First-principles data

According to a calculation of effective masses (r2SCAN on HSE06+D3's structure, without spin-orbit coupling), RbSrSb (space group Pnma) has a mean hole mass of 3.90 mₑ, a density-of-states mass of the electrons of 0.28 mₑ, an electron mass in the lightest direction of 0.28 mₑ, an electron mass in the heaviest direction of 0.35 mₑ, an electrons' distance to the next band at their edge of 0.10 eV and a density-of-states mass of the holes of 5.04 mₑ.

According to r2SCAN, RbPtTl (space group P6$_3$/mmc, hexagonal) (spin polarisation off) has a density of 8.21 g/cm³ and a states at Fermi level of 0.346 per eV per atom.

At the r2SCAN level, Na3Cd2TaO6 (space group C2/m) shows a formation energy of -2.06 eV/atom.

At the r2SCAN+rVV10 level, Ge23Si4 (space group Imma) shows a magnetic moment of 0.00 μB/atom.

At the r2SCAN+rVV10 level, CaLu2Te4 (space group P2/m) shows a formation energy of -1.65 eV/atom.

According to r2SCAN, of the electrons alone, at long wavelengths, PbGeS$_3$ (space group Pnma, orthorhombic) has a refractive index of 3.170 and a birefringence of 0.311.

At the r2SCAN level, Li$_3$VSe$_4$ (space group P-43m, cubic) shows a calculated band gap of 1.72 eV.

According to PBEsol, Li3Cu2P2 (space group R-3m) has a resistivity at 300 K of a square wire 8 nm wide of 37.1 μΩ cm.

At the r2SCAN+rVV10 level, CsGaSbBr$_7$ (space group Cm, monoclinic) shows a calculated band gap of 2.80 eV.

In the lab, PbHfO3 (perovskite, Pbam) shows a band gap of 3.4 eV (optical measurement). According to HSE06, PbHfO$_3$ (space group Amm2, orthorhombic) has a calculated least direct gap of 3.27 eV, a density of 10.14 g/cm³ and an energy above competing phases of 44 meV/atom.

At the r2SCAN level, LiScSn$_2$ (space group P4/mmm, tetragonal) shows a resistivity at 300 K of a square wire 8 nm wide in r2SCAN of 36.9 μΩ cm.

According to r2SCAN, SnOsS (space group Pmn2$_1$, orthorhombic) has a magnetic moment of 0.00 μB/atom.